Simulation summary

We ran PET-OMAD-S (machine-learned potential) on ScTa<sub>2</sub>Ru<sub>3</sub> (P4/mmm) and found that its bulk modulus B is 204 GPa.
When TaTiSi (Cmcm) is calculated with DFT-PBEsol, the bulk modulus B is 186 GPa.
In experiments on SrWO4 (I41/a), the bulk modulus is 64 GPa. We ran DFT-PBEsol on strontium tungstate (P2/c) and found that its bulk modulus B is 86 GPa.
We ran DFT-PBEsol on Ag<sub>2</sub>HgO<sub>4</sub> (I4<sub>1</sub>/a) and found that its bulk modulus B is 109 GPa.
When SrAg<sub>2</sub>S<sub>2</sub> (I4/mmm) is calculated with DFT-r2SCAN, the bulk modulus B is 65 GPa.
We ran SevenNet-0 (machine-learned potential) on Co<sub>3</sub>Al<sub>2</sub>Si (P4/mmm) and found that its bulk modulus B is 195 GPa.
We ran DFT-HSE06 on ZrMoZn<sub>6</sub> (P4/mmm) and found that its bulk modulus B is 102 GPa.
When Sb2Te3 (R-3m) is measured, the bulk modulus is 40 GPa (equation of state with B' = 4.0). We ran DFT-PBEsol on antimony telluride (P2<sub>1</sub>/m) and found that its bulk modulus B is 24 GPa.
When Nb<sub>2</sub>Ru<sub>3</sub>Al (Cmmm) is calculated with DFT-PBEsol, the bulk modulus B is 248 GPa.
We ran DFT-PBEsol on FePt2Sb (I4/mmm) and found that its bulk modulus B is 180 GPa.
When RbPdO<sub>6</sub>Br (P312) is calculated with SevenNet-0+D3(BJ) (machine-learned potential), the bulk modulus B is 50 GPa.
We ran DFT (LDA) on BaSrCl<sub>4</sub> (P4/nmm) ((2,2) superlattice) and found that its bulk modulus B is 43 GPa.
When VMn<sub>2</sub> (I4/mmm) is calculated with DFT-HSE06, the bulk modulus B is 261 GPa.
When Co<sub>3</sub>PtGeSi<sub>3</sub> (R3) is calculated with DFT-PBEsol, the bulk modulus B is 217 GPa.
We ran PET-MAD-S 1.6+D3(BJ) (machine-learned potential) on Li<sub>2</sub>MgZnN<sub>2</sub> (R3m) and found that its bulk modulus B is 115 GPa.
When MgIn<sub>2</sub>GeN<sub>4</sub> (I-42m) is calculated with HSE12, the bulk modulus B is 157 GPa.
When NaAgS (P-6m2) is calculated with DFT-PBEsol, the bulk modulus B is 43 GPa.
When Y<sub>2</sub>Zn<sub>4</sub>AlGa<sub>3</sub> (C222) is calculated with DFT-PBEsol, the bulk modulus B is 88 GPa.
When Sn<sub>5</sub>C<sub>3</sub>Ge<sub>2</sub> (I-4m2) is calculated with DFT-r2SCAN, the bulk modulus B is 90 GPa.
We ran SevenNet-0 (machine-learned potential) on SrPt<sub>3</sub>Si<sub>2</sub> (P6/mmm) and found that its bulk modulus B is 138 GPa.
When V<sub>2</sub>Al<sub>3</sub> (C2/m) is calculated with DFT-PBEsol, the bulk modulus B is 136 GPa.
We ran DFT-PBEsol on SrAu<sub>2</sub>CuSn (I-4m2) and found that its bulk modulus B is 77 GPa.
We ran DFT-PBEsol on ZnCdInPN<sub>4</sub> (Pc) and found that its bulk modulus B is 164 GPa.
We ran BEEF-vdW on LaPdP (I4<sub>1</sub>md) and found that its bulk modulus B is 99 GPa.